Q: What does PBE+D3(BJ) give for cubic LiCa$_2$Ga [Fm-3m, cubic]?
A: The bulk modulus is 31 GPa.

Task: estimate the optB88-vdW result for tetragonal TaRe [P4/nmm, tetragonal] (remark: doubtful: it includes the strain energy of another functional's geometry).
Answer: E$_{form}$ -0.17 eV atom⁻¹

Task: estimate the DFT (LDA) result for tetragonal ordered InAs$_{0.5}$Sb$_{0.5}$ [P-4m2, tetragonal].
Answer: E$_{form}$ -0.12 eV atom⁻¹

Q: What does MACE-MPA-0 (machine-learned potential) give for orthorhombic InNbO$_4$ (indium niobate) [Cmmm, orthorhombic]?
A: The atomic volume is 13.0 Å3/atom.
As measured, InNbO4 (P2/c) has a volume of 11.96 Å³/atom (diffraction).

Task: estimate the GW (G0W0 from PBEsol) result for Mo2S2SeTe [P3m1].
Answer: theoretical smallest valence-to-conduction band gap at the same k-point 1.456 eV

Task: estimate the MS2 result for a two-dimensional crystal of ordered W$_{0.5}$Mo$_{0.5}$Se$_2$.
Answer: conduction band minimum below the vacuum level 3.95 eV

Q: What does MACE-MPA-0 (machine-learned potential) give for orthorhombic ordered Sn$_{0.25}$Si$_{0.75}$Se$_2$ [Pmmm, orthorhombic]?
A: The E$_{form}$ is -0.06 eV atom⁻¹.

Q: What does HSE06@PBE give for monoclinic YGaAlN$_3$ [Cm, monoclinic] (+0.75% uniaxial strain along [001])?
A: The theoretical smallest valence-to-conduction band gap at the same k-point is 3.934 eV.

Task: estimate the GW (G0W0 from PBE) result for tetragonal ordered Sc$_{0.5}$In$_{0.5}$N [P4/mmm, tetragonal].
Answer: theoretical band gap 1.08 eV

Q: What does r2SCAN+D3(BJ) give for CdI2-type magnesium iodide (+1% biaxial strain in the (0001) plane)?
A: The theoretical band gap is 4.06 eV.

Task: estimate the DFT-PBEsol result for TiNbN2 [C2/m].
Answer: atomic volume 10.0 Å3/atom

Q: What does SevenNet-0+D3(BJ) (machine-learned potential) give for monoclinic Sc$_2$Cd$_3$SnO$_8$ [Cm, monoclinic] (+3% uniaxial strain along [001])?
A: The strain energy is 3.487 meV/atom and the tension-positive uniaxial stress is 2.733 GPa.

Task: estimate the PBE+D3(BJ) result for orthorhombic ordered Ga$_{0.75}$Al$_{0.25}$P [Pmm2, orthorhombic] (-3% uniaxial strain along [001]).
Answer: theoretical smallest valence-to-conduction band gap at the same k-point 1.402 eV

Task: estimate the DFT-PBE result for cubic ordered Sn$_{0.5}$Si$_{0.5}$O$_2$ [F-43m, cubic].
Answer: Hill shear modulus 24.13 GPa, Young's modulus (Voigt–Reuss–Hill average) 66.89 GPa, C$_{11}$ 113.9 GPa, C$_{12}$ 90.06 GPa and C$_{44}$ 38.57 GPa

Task: estimate the DFT-PBEsol result for orthorhombic MnFeNi$_2$ [Pmmm, orthorhombic].
Answer: density of states within about 0.4 eV of the Fermi energy 0.961 states/eV per atom and largest on-site spin moment 2.759 Bohr magnetons

Q: What does DFT-PBE give for VFeO3 [R32] (remark: doubtful: it includes the strain energy of another functional's geometry)?
A: The E$_{form}$ is -1.77 eV atom⁻¹.